Computed values

1. B2 AlNi: PBEsol E_form -0.68 eV/atom [measured: formation enthalpy = -120 kJ/mol (thermochemical measurement)]
2. Te, (10-11) thin film, about 10 Å thick, with S for the outermost Te: PBEsol conduction band minimum below the vacuum level 5.08 eV
3. (11-20) Si3C surface (R3m), 9.9 Å film: WC surface energy 1.02 J/m²
4. Zr2GeSiO8 (P-4m2), substitutional antimony impurity at the zirconium site (SbZr), 1 in 4: LDA net magnetic moment of the simulation cell (spin only) 1 μB, maximum local spin moment 0.425 μB
5. (100) MnYSi surface (P4/nmm), 7.7 Å film: PBEsol surface energy 1.79 J/m²
6. (11-20) Al4CuIr surface (R-3m), 4.1 Å film: PET-OMAD-S (machine-learned potential) surface energy 1.46 J/m²
7. (100) ordered Mg0.2Zn0.8O surface (C2/m), 4.3 Å film: LDA (remark: doubtful: the gap is so narrow that the bands may be crossed or inverted) calculated energy gap 0.09 eV [measured: Mg0.2Zn0.8O (alloy, wurtzite, P63mc): optical gap = 3.75 eV (film, 300 K, nominal composition, Mg fraction 0.1725 by EDX, Tauc plot of absorption)]
8. Zn, (0001) thin film, about 7 Å thick: WC calculated energy gap 0.00 eV
9. (11-20) CuCaP surface (P63/mmc), 6.0 Å film: PBEsol average nearest-neighbor distance 2.435 Å, film thickness measured between the outermost atomic centers 4.175 Å, minimum nearest-neighbour distance 2.217 Å
10. (100) Cu2YGe2 surface (I4/mmm), 4.0 Å film: PBEsol surface energy 1.46 J/m²
11. SnSe2, substitutional bismuth impurity at the tin site (BiSn) in a sheet, 14.3% Bi: LDA (remark: doubtful: the moment doesn't fit the electron count, so bands are partly filled on this k-mesh) calculated widest gap in the density of states around EF 0.778 eV, calculated electronic gap between occupied and empty levels 0.000 eV
12. KFe2As2 (I4/mmm): PBEsol magnetic moment 0.32 μB per atom
13. ordered Ga0.2Al0.8P (Imm2), neutral phosphorus vacancy (VP) (next to 3 Al and 1 Ga), 30-atom cell: r²SCAN mean radial displacement of the defect's first coordination shell (positive outward) -0.188 Å, maximum atomic displacement in the host lattice 0.314 Å
14. ordered MgTe0.75S0.25 (Pm-3m): HSE06@PBE calculated energy gap 1.16 eV
15. CoRh, (001) thin film, about 8 Å thick ({10-11} on the underlying hexagonal axes): PBE work function Φ 4.77 eV
16. Ba2ZrTiO6 (Fm-3m), Sr substituting for Ba, 1 in 8: PBEsol unit-cell edge length a 8.131 Å, average nearest-neighbor distance at the 12-coordinate dopant site 2.849 Å, ΔV/V (per-atom volumes) -0.554 %